| Crystal | Symmetry | System | Functional | Calculated band gap [eV] | experimental value |
|---|---|---|---|---|---|
| Ga2Cr5S8 | C2/m | - | hybrid DFT (HSE06) | 0.00 | - |
| Ag₂CdGeSe₄ | Pc | - | HSE06 with spin-orbit coupling | 1.17 | - |
| Na₈CdSb₂O₁₀ | P-1 | - | hybrid DFT (HSE06) | 3.71 | - |
| ordered In₀.₂Ga₀.₈Sb | Imm2 | - | hybrid DFT (HSE06) | 0.53 | - |
| Sr₃Ga₂O₆ | I4/mmm | - | hybrid DFT (HSE06) | 2.90 | - |
| TaZnCN | P3m1 | - | hybrid DFT (HSE06) | 0.57 | - |
| KAl₇Si₂F₃₀ | R-3m | - | hybrid DFT (HSE06) | 9.30 | - |
| Li14MnN5 | Cmmm | - | PBE0 | 1.59 | - |
| SrMgO2 | Pnma | - | DFT (r2SCAN) | 3.82 | - |
| TiTe2 | P-31c | - | r2SCAN+rVV10 | 0.00 | TiTe2 (P-3m1): band gap 0 eV (metallic, no gap) |
| NaLiCdSnS₄ | Pc | - | HSE06+D3 | 3.05 | - |
| Cs3Rb2C6 | C2221 | - | hybrid DFT (HSE06) | 0.00 | - |
| PaMn₂ | Fd-3m | - | DFT (r2SCAN) | 0.00 | - |
| zircon-type thorium silicate | - | - | DFT (r2SCAN) | 5.62 | - |
| Mg₇Cd₈SnSi₁₆P₃₂ | P2 | - | r2SCANh | 0.75 | - |
| MnCoSb₂ | P-3m1 | - | DFT (r2SCAN) | 0.00 | - |
| MgMnN₂ | I-42d | - | DFT (r2SCAN) | 0.00 | - |
| K₂CdGeSe₄ | I-42m | - | r2SCAN+rVV10 | 2.07 | - |
| Lu₂ZnSe₄ | P6₃mc | - | hybrid DFT (HSE06) | 1.74 | - |
| V2O5·3H2O | P1 | - | hybrid DFT (HSE06) | 3.05 | - |
| CuInHfS₄ | Imma | - | DD-r2SCANH with spin-orbit coupling | 1.17 | - |
| Ca₈As₂S₅ | C2/m | - | DFT (r2SCAN) | 0.46 | - |
| half-Heusler TiRhSb | - | - | hybrid DFT (HSE06) | 1.48 | - |
| CsCuWTe₄ | I-4 | - | DD-r2SCANH with spin-orbit coupling | 1.22 | - |
| Ba₃AlTa₂NbO₁₂ | C2/m | - | hybrid DFT (HSE06) | 3.93 | - |
| zinc germanate | R-3 | - | DFT (r2SCAN) | 2.73 | band gap 4.68 eV |
| Ba₅P₉ | Fdd2 | - | r2SCAN+rVV10 | 0.00 | - |
| Ga₂Al₅IrO₁₂ | P-1 | - | hybrid DFT (HSE06) | 3.58 | - |
| strontium lanthanum aluminate | I4mm | - | DFT (r2SCAN) | 3.53 | - |
| arsenic pentoxide | P2₁/c | - | hybrid DFT (HSE06) | 3.24 | - |
| Lu2Y2C3 | C2 | - | hybrid DFT (HSE06) | 1.12 | - |
| TaSeBr | C2/m | no spin | vdW-DF-cx | 0.00 | - |